First-principles data

formula & space group & system & method & remark & result & expt. \\
\hline
hexagonal Sc3Nb2Si3 & P63/mcm, hexagonal & - & r2SCAN meta-GGA & - & magnetization M 0.00 Bohr magnetons per atom & - \\
monoclinic Pb2O3 & P21/c, monoclinic & - & r2SCAN meta-GGA & - & average volume per atom 15.6 Å^3/atom & volume = 15.28 Å³/atom (diffraction) \\
rhombohedral ordered Hf0.5Ti1.5S3 & R-3, rhombohedral & (10-11) surface plane & r2SCAN+rVV10 & - & WF 4.83 eV & - \\
trigonal Ni6Ag3Cd2In13 & P-3m1, trigonal & (0001) surface plane & the study of adsorption in BEEF-vdW (on RPBE's structures) & - & σ_BEEF-vdW(ΔE_ads(C)) 0.27 eV; BEEF-vdW uncertainty in the adsorption energy of CH3 0.13 eV; standard deviation of E_ads(C) − E_ads(CH3) over the BEEF-vdW ensemble 0.27 eV & - \\
orthorhombic MgZnBe2Te4 & C2221, orthorhombic & - & derived from a search for surface states (r2SCAN+rVV10) & may differ on a face or cut of like energy & bulk bandgap retention at the surface with a semilocal functional 100 % & - \\
Ba3CrNb32O56 & P1 & - & r2SCAN meta-GGA & - & computed Eg 0.32 eV & - \\
trigonal BaMg2Sb2 & P-3m1, trigonal & - & an optimally tuned hybrid (PBE-based, with a spin-orbit correction) & - & excess of the minimum direct energy gap over Eg as predicted by the optimally tuned hybrid 0.80 eV & - \\
hexagonal CsAgZn12Al2 & P-62m, hexagonal & - & r2SCAN+rVV10 & - & mass per unit volume 6.15 g/cc; E_compound − E_competing phases 46 meV/atom; atomization energy per atom 1.97 eV per atom; density of states at the Fermi level 0.20 per eV per atom & - \\
rhombohedral K2LiTe & R3m, rhombohedral & - & r2SCAN+rVV10 & - & mean surface energy of the equilibrium morphology 0.25 J m-2; largest {hkl} Wulff area fraction 36 %; Wulff shape flatness 1.09; elongation of the equilibrium crystal habit 1; sphericity Ψ of the equilibrium particle shape 0.92; formation energy at a particle size of 5 nm -0.777 eV per atom & - \\
trigonal ordered Ge0.0625Si0.9375C & P3m1, trigonal & (10-10) surface plane, against: water & r2SCAN+rVV10 & - & ionization energy (IE) calculated with a semilocal XC functional 5.52 eV; semilocal electron affinity χ = E_vac − EC 3.26 eV & - \\
orthorhombic SrCaNCl & Imma, orthorhombic & - & r2SCAN+rVV10 & - & formation enthalpy -1.75 eV per atom & - \\
tetragonal Li2Ca2IF5 & P4/nmm, tetragonal & - & r2SCAN meta-GGA & - & G 19 GPa; Young's modulus E 48 GPa & - \\
cubic Mg4Rh6PtAs6 & Im-3m, cubic & (211) surface plane & r2SCAN meta-GGA & - & WF 4.21 eV & - \\
tetragonal GeS2 & I-4, tetragonal & - & r2SCAN+rVV10 & - & average volume per atom 33.1 Å^3/atom & GeS2 (I-42d): volume = 22.88 Å³/atom (diffraction) \\
orthorhombic Fe3Al2Si4 & Cmcm, orthorhombic & H_{i} & r2SCAN meta-GGA & - & binding energy (BE) of one additional H atom -0.78 eV; relaxation volume of one H interstitial 2.2 Å³; M_tot(host cell + one H atom) − M_tot(host cell) 0.00 Bohr magnetons & - \\
rhombohedral RbNa(HNO3)6(NO3)2 & R3, rhombohedral & - & r2SCAN+D3 & - & mass per unit volume 1.90 g/cc; E_compound − E_competing phases 20 meV/atom & - \\